First-principles data

Task: estimate the DFT (PBEsol) result for the (112̄0) face of Ni₂Co₃ (space group R3̄m) (t_film = 7.3 Å).
Answer: net magnetic moment μ 1.3 μB/atom

Task: estimate the DFT (r2SCAN) result for CuNi₅ (space group P4/mmm).
Answer: net magnetic moment μ 0.6 μB/atom

Q: What does PBEsol+SOC give for the (001) face of AgTmSe₂ (space group P2₁2₁2₁) (t_film = 6.8 Å)?
A: The net magnetic moment μ is 0.4 μB/atom.

Q: What does hybrid DFT (HSE06) give for Pt₄NiPd₄ (space group I4/mmm)?
A: The net magnetic moment μ is 0.5 μB/atom.

Task: estimate the rVV10 result for HfZrVTe2Se4 (space group P1).
Answer: net magnetic moment μ 0.1 μB/atom

Task: estimate the DFT (PBEsol) result for a (001)-oriented slab of Pt₃V (thickness ≈ 9 Å, indexed as {0001} in the underlying hexagonal cell, Pd substituted for the outermost Pt).
Answer: net magnetic moment μ 0.1 μB/atom

Task: estimate the HISS result for the (100) face of AlFeLa₂O₆ (space group I4/m) (t_film = 8.1 Å) (remark: not the ground state).
Answer: net magnetic moment μ 0.5 μB/atom

Task: estimate the DFT (PBEsol) result for the (110) face of HfFe₂F₈ (space group I4̄2m) (t_film = 3.5 Å) (remark: doubtful: the cell isn't fully relaxed).
Answer: net magnetic moment μ 0.7 μB/atom

Q: What does optPBE-vdW give for the (100) face of Ir₄Fe₅ (space group I4/mmm) (t_film = 7.8 Å)?
A: The net magnetic moment μ is 1.5 μB/atom.

Task: estimate the DFT (r2SCAN) result for the (010) surface of MnBiO4 (space group Cmmm) (13.5 Å film).
Answer: net magnetic moment μ 0.5 μB/atom

Q: What does DFT (r2SCAN) give for Ga₂Co₂Ir₂FeHf (space group P4̄m2)?
A: The net magnetic moment μ is 0.7 μB/atom.

Task: estimate the hybrid DFT (HSE06) result for the (100) face of Pd₈Mn (space group I4/mmm) (t_film = 8.2 Å).
Answer: net magnetic moment μ 0.8 μB/atom

Q: What does DFT (PBEsol) give for MnFe2PtPd2 (space group P-1)?
A: The net magnetic moment μ is 1.8 μB/atom.

Task: estimate the DFT (LDA) result for VCu5 (space group P2/m).
Answer: net magnetic moment μ 0.3 μB/atom

Q: What does BEEF-vdW give for Ga₃Fe₁₃ (space group Amm2)?
A: The net magnetic moment μ is 1.9 μB/atom.

Task: estimate the mBEEF result for GaMn₂W (space group Fm3̄m).
Answer: net magnetic moment μ 1.2 μB/atom

Q: What does optPBE-vdW give for NiVLaP₂ (space group I4̄m2)?
A: The net magnetic moment μ is 0.3 μB/atom.

Q: What does hybrid DFT (HSE06) give for the (110) face of OsK₂Br₆ (space group C2/m) (t_film = 17.6 Å)?
A: The net magnetic moment μ is 0.2 μB/atom.

Q: What does DFT (PBEsol) give for the (100) face of Mn₂ZrB₂ (space group I4/mmm) (t_film = 8.4 Å)?
A: The net magnetic moment μ is 0.6 μB/atom.

Task: estimate the DFT (PBEsol) result for a (112̄0)-oriented slab of Ho₂CF₂ (~7 Å thick, outermost Ho replaced by Y).
Answer: net magnetic moment μ 0.8 μB/atom

Q: What does DFT (PBEsol) give for the (10-10) surface of Ag2Cr2TiSe6 (space group P-31m) (10.8 Å film)?
A: The net magnetic moment μ is 0.5 μB/atom.

Q: What does DFT (PBEsol) give for Co₄Rh₃ (space group R3̄m)?
A: The net magnetic moment μ is 1.2 μB/atom.

Q: What does DFT (r2SCAN) give for the (010) surface of NaMn3O6 (space group C2/m) (4.2 Å film)?
A: The net magnetic moment μ is 1.0 μB/atom.

Task: estimate the r²SCAN+rVV10 result for the (100) face of AlMn₂Si (space group I4/mmm) (t_film = 7.5 Å).
Answer: net magnetic moment μ 1.5 μB/atom

Task: estimate the DFT (LDA) result for CrNaSe₂ (space group R3m).
Answer: net magnetic moment μ 0.8 μB/atom
Experiment gives CrNaSe2 (R-3m) a saturation moment per atom of 0.75 μB (single crystal, in a saturating field, 2 K, SQUID magnetometry).

Q: What does TASK give for UNa₂I₆ (space group R3̄)?
A: The net magnetic moment μ is 0.2 μB/atom.

Q: What does DFT (LDA) give for the (110) surface of Fe2GeSi (space group P4/mmm) (3.9 Å film)?
A: The net magnetic moment μ is 0.8 μB/atom.

Task: estimate the MGGAC result for the (100) face of FeMnLaSi₂ (space group I4̄m2) (t_film = 7.9 Å).
Answer: net magnetic moment μ 1.1 μB/atom

Q: What does r²SCAN+rVV10 give for Cs2LiFeCl6 (space group Fm-3m) (remark: not the ground state)?
A: The net magnetic moment μ is 0.5 μB/atom.

Task: estimate the HISS result for CmCl₃ (space group P6₃/m).
Answer: net magnetic moment μ 1.8 μB/atom

Q: What does DFT (r2SCAN) give for the (110) surface of FeCo2 (space group C2/m) (6.8 Å film) (remark: doubtful: this method may have relaxed the cell to another structure than the given one)?
A: The net magnetic moment μ is 2.3 μB/atom.

Q: What does DFT (PBEsol) give for CaNi2O5 (space group Pmmn)?
A: The net magnetic moment μ is 0.2 μB/atom.